Simulation summary

| Formula | Space group | System | experimental value | Functional | Remark | Result |
|---|---|---|---|---|---|---|
| BaSr2ReO6 | I4/m | - | - | DFT (PBEsol) | - | ΔH$_{f}$ -2.40 eV per atom |
| CoPt$_{4}$Ni | P4/mmm | - | - | PET-OMat-S (machine-learned potential) | - | lowest q = 0 optical phonon frequency ν$_{opt}$ (minus sign if imaginary) 60.53 cm⁻¹ |
| keatite (SiO$_{2}$) | - | neutral Si vacancy defect (site 2 of 2), 36-atom cell | SiO2 (P3221): optical gap = 8.5 eV (the onset of absorption, not the exciton's peak, at 80 K, by optical absorption, on a single crystal) | hybrid DFT (HSE06) | - | calculated maximum gap around the Fermi energy 3.279 eV; calculated highest occupied to lowest unoccupied eigenvalue gap 3.015 eV; M$_{tot}$ per cell 4 Bohr magnetons; largest single-site spin moment (m$_{max}$) 0.760 Bohr magnetons |
| (010)-oriented InAl$_{3}$P$_{4}$ surface | Cm | 7.9 Å film | - | HISS | - | calculated lowest direct bandgap 2.930 eV |
| In$_{2}$GaTeSe$_{2}$ | Cm | - | - | r2SCAN+D3(BJ)+SOC | doubtful: it includes the strain energy of another functional's geometry | ΔH$_{f}$ -0.57 eV per atom |
| Hf$_{3}$Zr$_{3}$GaBi$_{2}$ | P$\bar{6}$2m | - | - | DFT (r2SCAN) | - | ΔH$_{f}$ -0.48 eV per atom |
| CrTe3Se8 | P-3m1 | - | - | r2SCAN+rVV10 | doubtful: it includes the strain energy of another functional's geometry | mixing enthalpy with respect to P$\bar{3}$m1 TeSe$_{2}$ and P$\bar{3}$m1 CrSe$_{2}$ 8.375 meV/atom |
| CoRhSb$_{4}$ | Pc | - | - | PET-OMat-S (machine-learned potential) | - | speed of sound (shear waves, polycrystal) 2.554 km s⁻¹; elastic-constant Debye temperature T$_{D}$ 304.4 K |
| (11$\bar{2}$0)-oriented La$_{2}$Y$_{3}$ surface | R$\bar{3}$m | 3.6 Å film | - | hybrid DFT (HSE06) | doubtful: the cells may differ in a second way, such as a distortion that only some of them made, so their differences needn't come from the stated change | N(E) within ~0.2 eV of E$_{F}$ 2.282 states/eV per atom |
| Li$_{3}$Si | Immm | - | - | DFT (PBEsol) | - | atomic volume 14.5 Å^3/atom |
| LaFeIrSi2 | I-4m2 | (100) surface, 12.2 Å film | - | hybrid DFT (HSE06) | doubtful | work function Φ 3.76 eV |
| Cu$_{3}$In$_{2}$GaSe$_{6}$ | C2 | Mn incorporated on the Cu sublattice (site 2 of 4), 1 in 6 | - | AM05 | doubtful: the moment doesn't fit the electron count, so bands are partly filled on this k-mesh | M$_{tot}$ per cell 4.456 Bohr magnetons; largest single-site spin moment (m$_{max}$) 4.329 Bohr magnetons |
| NaLiWO4 | R3 | - | - | DFT (PBEsol) | doubtful: the cell isn't fully relaxed | directionally averaged hole effective mass (harmonic mean) 7.479 m₀; G$_{VRH}$ 9.60 GPa; VRH-averaged elastic modulus E 26.31 GPa; frequency of the highest optical mode at Γ in the computed cell 946.1 cm⁻¹; mixing enthalpy with respect to R$\bar{3}$ Li$_{2}$WO$_{4}$ and R$\bar{3}$ Na$_{2}$WO$_{4}$ 1.226 meV/atom; ν$_{H}$ 0.371 |
| Ta$_{2}$O$_{5}$ | Pmmn | Cr incorporated on the Ta sublattice, 25% Cr | - | mTASK | - | M$_{tot}$ per cell 1.002 Bohr magnetons; largest single-site spin moment (m$_{max}$) 1.385 Bohr magnetons |
| (11$\bar{2}$0)-oriented SrCaAu$_{2}$Sn$_{2}$ surface | P$\bar{3}$m1 | 9.6 Å film | - | hybrid DFT (HSE06) | - | N(E) within ~0.2 eV of E$_{F}$ 0.281 states/eV per atom |
| (11$\bar{2}$0)-oriented Cd$_{3}$HgZnS$_{5}$ surface | R3m | 8.1 Å film | - | PET-MAD-S 1.6 (machine-learned potential) | - | surface energy γ 0.37 J/m2 |
| Ba5Al5Si | P-6m2 | Sr substituting for Ba (5-fold site), 1 in 15 | - | SevenNet-0 (machine-learned potential) | - | substitutional energy 0.09 eV |
| CdIn$_{4}$P$_{4}$Se | R3m | - | - | DFT (PBEsol) | - | ΔH$_{f}$ -0.26 eV per atom |
| CuSn4 | P4/nbm | (101) surface, 6.4 Å film | - | N12 | - | N(E) within ~0.2 eV of E$_{F}$ 0.467 states/eV per atom |
| BaRhAg2In4 | R-3m | (11-20) surface, 9.2 Å film | - | hybrid DFT (HSE06) | - | calculated energy gap 0.00 eV |
| SiGe | P1 | Ga incorporated on the Si sublattice (site 6 of 7), 1 in 14 | - | DFT (r2SCAN) | - | a 3.912 angstrom; lattice constant b 6.799 angstrom; cell parameter along the c axis 11.84 angstrom; mean dopant–neighbour distance over the 4 closest atoms 2.422 angstrom; relative change in mean atomic volume 0.516 % |
| Ti6BP2 | P-62m | (10-10) surface, 5.6 Å film | - | hybrid DFT (HSE06) | doubtful: it includes the strain energy of another functional's geometry | surface energy γ 2.50 J/m2 |
| beta-HgS | F-43m | Rh substituting for Hg, 1 in 16 | - | DFT (r2SCAN) | - | a 5.907 angstrom; mean dopant–neighbour distance over the 4 closest atoms 2.364 angstrom; relative change in mean atomic volume -1.575 % |
| (010)-oriented SrCa$_{2}$In$_{2}$Ge surface | Cmcm | 17.5 Å film | - | rev-vdW-DF2 | - | work function Φ 2.81 eV |
| HfAuCuZn | F-43m | - | - | PET-OMat-S (machine-learned potential) | - | lowest q = 0 optical phonon frequency ν$_{opt}$ (minus sign if imaginary) 102.0 cm⁻¹ |
| HfZr$_{4}$NbN$_{6}$ | P3m1 | P incorporated on the N sublattice (site 6 of 6), 1 in 18 | - | DFT (r2SCAN) | - | substitutional energy 2.46 eV |
| EuI2 | Pnma | (100) surface, 12.1 Å film | - | hybrid DFT (HSE06) | - | valence band maximum below the vacuum level 5.77 eV |
| WMo$_{3}$S$_{2}$Te$_{6}$ | Pmm2 | neutral S on the Te site (site 2 of 3), 24-atom cell | - | DFT (r2SCAN) | - | calculated maximum gap around the Fermi energy 0.510 eV; calculated highest occupied to lowest unoccupied eigenvalue gap 0.510 eV |
| ZrSnS$_{4}$ | C2/m | two-dimensional (2D) nanosheet, 2 layers | - | r2SCAN+D3(BJ) | - | electron effective mass 0.73 m₀ |
| HfFeCoGa | F-43m | Zn substituting for Ga, 1 in 8 | - | DFT (r2SCAN) | - | N(E) within ~0.4 eV of E$_{F}$ 0.537 states/eV per atom |
| (11$\bar{2}$0)-oriented CaGeO$_{3}$ surface | R$\bar{3}$ | 5.2 Å film | - | hybrid DFT (HSE06) | - | E$_{vac}$ − E$_{CBM}$ 2.44 eV |
| ScOCl | - | two-dimensional (2D) nanosheet | - | mTASK | - | E$_{vac}$ − E$_{CBM}$ 3.05 eV |